Calculated properties

Q: What does r²SCAN give for Fe5BGe2 (I4/mcm, No. 140)?
A: The cell volume per atom is 11.3 Å3/atom.

Q: What does vdW-DF3-opt2 give for Sc2TiCu (P4/mmm)?
A: The cell volume per atom is 18.3 Å3/atom.

Q: What does r²SCAN give for CoN2 (Pnnm)?
A: The cell volume per atom is 7.6 Å3/atom.

Task: estimate the PET-OMat-S (machine-learned potential) result for Y4Co2InGa3 intermetallic (Cm, No. 8) (+1.5% uniaxial deformation along [010]).
Answer: cell volume per atom 21.3 Å3/atom

Task: estimate the SevenNet-l3i5 (machine-learned potential) result for thulium nickel germanide (TmNiGe) (P63/mmc, No. 194).
Answer: cell volume per atom 17.8 Å3/atom

Q: What does r2SCAN+D3(BJ) give for SeOH2 (Pca21, No. 29)?
A: The cell volume per atom is 12.2 Å3/atom.

Task: estimate the r²SCAN result for CoAg7 intermetallic (Fm-3m, No. 225) (remark: not the ground state).
Answer: cell volume per atom 16.8 Å3/atom

Q: What does TPSS give for Mg2SiO4 (C2/m)?
A: The cell volume per atom is 9.2 Å3/atom.
As measured, Mg2SiO4 (Pnma) has a volume of 10.37 Å³/atom (295 K, diffraction).

Task: estimate the optB86b-vdW result for PtPdCuGa intermetallic (P4mm, No. 99).
Answer: cell volume per atom 14.0 Å3/atom

Task: estimate the r²SCAN result for BaMnCO3F2 (P63/m, No. 176) (ferromagnetic).
Answer: cell volume per atom 12.9 Å3/atom
When BaMnCO3F2 (P63/m) is measured, the volume is 12.95 Å³/atom (diffraction).

Q: What does DFT-LDA give for Cu2Sn3Pb intermetallic (Pn-3m, No. 224)?
A: The cell volume per atom is 21.9 Å3/atom.

Q: What does HSE give for calcium lead yttrium oxide (CaPbY4O8) (F-43m, No. 216)?
A: The cell volume per atom is 16.3 Å3/atom.

Task: estimate the EAM (force field) result for FePtCuNi2 intermetallic (Cm, No. 8) (R3m configuration, 40% heteroatomic pairs).
Answer: cell volume per atom 11.9 Å3/atom

Q: What does r2SCAN50 give for InAl5As3P3 (P3m1, No. 156) (pressure: 3 GPa)?
A: The cell volume per atom is 21.2 Å3/atom.

Task: estimate the HSE result for BaSr2MgP2O (I4mm).
Answer: cell volume per atom 25.5 Å3/atom

Task: estimate the r2SCAN+D3(BJ) result for AlGaS2Se (Cmc21, No. 36).
Answer: cell volume per atom 20.5 Å3/atom

Q: What does HSE give for copper aluminum indium sulfide (Cu4AlInS6) (Cm, No. 8) (+2% uniaxial deformation along [001])?
A: The cell volume per atom is 19.4 Å3/atom.

Task: estimate the r²SCAN result for potassium scandium indium oxide (K2ScInO4) (P-6m2, No. 187).
Answer: cell volume per atom 14.1 Å3/atom

Task: estimate the MS-PBEl result for TiAgAl3 (P3m1).
Answer: cell volume per atom 18.2 Å3/atom

Q: What does GGA-PBEsol give for rock-salt ScSb?
A: The cell volume per atom is 24.4 Å3/atom.
When it is measured, the volume is 24.87 Å³/atom (diffraction).

Q: What does GGA-PBEsol give for Sc3Cu (Pm-3m)?
A: The cell volume per atom is 19.6 Å3/atom.

Q: What does HSE give for CsTlCu2I4 (I222)?
A: The cell volume per atom is 45.1 Å3/atom.

Task: estimate the HSE06+D3 result for VNO2F6 (Cmmm, No. 65) (pressure: 1 GPa).
Answer: cell volume per atom 12.3 Å3/atom

Task: estimate the r²SCAN result for orthorhombic CdP2 (pressure: 4 GPa).
Answer: cell volume per atom 22.1 Å3/atom
Experiment gives CdP2 (Pna21) at ambient pressure a volume of 23.07 Å³/atom (diffraction).

Q: What does GGA-PBEsol give for copper cadmium chloride (Cu2CdCl4) (I-42m, No. 121)?
A: The cell volume per atom is 22.4 Å3/atom.

Task: estimate the MACE-MPA-0 (machine-learned potential) result for Sr4As2ClBr (P1, No. 1).
Answer: cell volume per atom 33.0 Å3/atom

Task: estimate the MACE-MPA-0 (machine-learned potential) result for indium gallium phosphide (InGa6P7) (R3m, No. 160).
Answer: cell volume per atom 21.7 Å3/atom

Q: What does HSE give for Ru2AgNiAl4 intermetallic (P4mm, No. 99)?
A: The cell volume per atom is 13.6 Å3/atom.

Task: estimate the r²SCAN result for BaAg2MnTe4 (I222).
Answer: cell volume per atom 32.0 Å3/atom

Q: What does rev-vdW-DF2 give for HfSn2Se6 (R-3) (+1% biaxial strain in the (0001) plane)?
A: The cell volume per atom is 26.3 Å3/atom.

Q: What does r²SCAN give for YMnFeGe2 (I-4m2) (remark: doubtful)?
A: The cell volume per atom is 17.3 Å3/atom.

Q: What does GGA-PBEsol give for Pd9InSn2 intermetallic (P4/mmm, No. 123)?
A: The cell volume per atom is 15.7 Å3/atom.